At the HSE level, In_Hf in HfO2 (No. 137) (1/8 substitution) shows a computed largest spacing between adjacent energy levels near the Fermi level of 5.168 eV, a computed energy gap between occupied and unoccupied states of 0.000 eV, a net μ_spin per cell of 0.987 μ_B and a maximum local spin moment of 0.070 μ_B. Experimentally, undoped HfO2 (amorphous) has a band gap of 5.7 eV (electron energy loss spectroscopy). At the HSE06@PBE level, Al_i× in GaAl3B2N6 (No. 8) (36 atoms/cell) shows a computed largest spacing between adjacent energy levels near the Fermi level of 1.422 eV, a computed energy gap between occupied and unoccupied states of 0.935 eV, a net μ_spin per cell of 1 μ_B and a maximum local spin moment of 0.076 μ_B. At the GGA-PBEsol level, InGa2Al3N6 (No. 156) shows a computed largest spacing between adjacent energy levels near the Fermi level of 1.019 eV and a computed energy gap between occupied and unoccupied states of 1.019 eV. According to HSE06@PBE, rosiaite-type PbSb2O6 has a computed largest spacing between adjacent energy levels near the Fermi level of 3.256 eV and a computed energy gap between occupied and unoccupied states of 3.256 eV. Experimentally, it has an optical gap of 3.54 eV (taking the edge as indirect, at an unstated temperature, by diffuse reflectance, on a powder). At the GGA-PBE level, P_Al× (next to 3 As and 1 P) in Al2PAs (No. 156) (36 atoms/cell) shows a computed largest spacing between adjacent energy levels near the Fermi level of 0.475 eV and a computed energy gap between occupied and unoccupied states of 0.475 eV. According to HSEsol, Ti substituting for Zr in ZrO2 (P42/nmc) (1 in 8) has a computed largest spacing between adjacent energy levels near the Fermi level of 5.122 eV and a computed energy gap between occupied and unoccupied states of 5.122 eV. When undoped ZrO2 (tetragonal, P42/nmc) is measured, the band gap is 5.8 eV. According to GGA-PBE, V_Ga× in CsGaS2-mC16 (32 atoms/cell) has a computed largest spacing between adjacent energy levels near the Fermi level of 2.395 eV and a computed energy gap between occupied and unoccupied states of 0.038 eV. At the GGA-PBEsol level, In_Si (site 2 of 3) in beta-CaSiO3 (No. 2) (1/6 substitution) shows a computed largest spacing between adjacent energy levels near the Fermi level of 3.871 eV and a computed energy gap between occupied and unoccupied states of 0.000 eV. According to TPSS, V_Mg× (site 1 of 2) in Mg2Pb3SnS6 (No. 156) (36 atoms/cell) has a computed largest spacing between adjacent energy levels near the Fermi level of 0.502 eV and a computed energy gap between occupied and unoccupied states of 0.502 eV. According to HSE06@PBE, V_O× (site 4 of 6) in MgZn5O6 (No. 156) (36 atoms/cell) has a computed largest spacing between adjacent energy levels near the Fermi level of 2.001 eV and a computed energy gap between occupied and unoccupied states of 2.001 eV. According to HSE06@PBE, Si6GeC5 (P31m) has a computed largest spacing between adjacent energy levels near the Fermi level of 2.315 eV and a computed energy gap between occupied and unoccupied states of 2.315 eV. According to PBE+D3(BJ), Mg_Si× in MgAl2SiO6 (No. 164) (40 atoms/cell) (remark: doubtful: the moment doesn't fit the electron count, so bands are partly filled on this k-mesh) has a computed largest spacing between adjacent energy levels near the Fermi level of 3.603 eV and a computed energy gap between occupied and unoccupied states of 0.000 eV. According to HSEsol, V_Mn× in ilmenite-type MnNiO3 (No. 148) (40 atoms/cell) (remark: doubtful) has a computed largest spacing between adjacent energy levels near the Fermi level of 1.334 eV. In the lab, MnNiO3 (rhombohedral, R-3) shows a band gap of 2.2 eV (nanostructure, UV-visible absorption). At the r²SCAN level, layered hexagonal AlN shows a computed largest spacing between adjacent energy levels near the Fermi level of 4.018 eV and a computed energy gap between occupied and unoccupied states of 4.018 eV. In experiments on AlN (phase not stated), the band gap is 6.2 eV (extrapolated to 0 K, Varshni fit). According to SCAN, C_N (next to 1 Ge and 2 Si) in Ge3Si3N8 (No. 174) (12.5% C doping) has a computed largest spacing between adjacent energy levels near the Fermi level of 1.632 eV and a computed energy gap between occupied and unoccupied states of 0.769 eV. At the HSE level, As substituting for Se in In4TeSeS2 (P3m1) (1 in 4) shows a computed largest spacing between adjacent energy levels near the Fermi level of 0.753 eV and a computed energy gap between occupied and unoccupied states of 0.000 eV.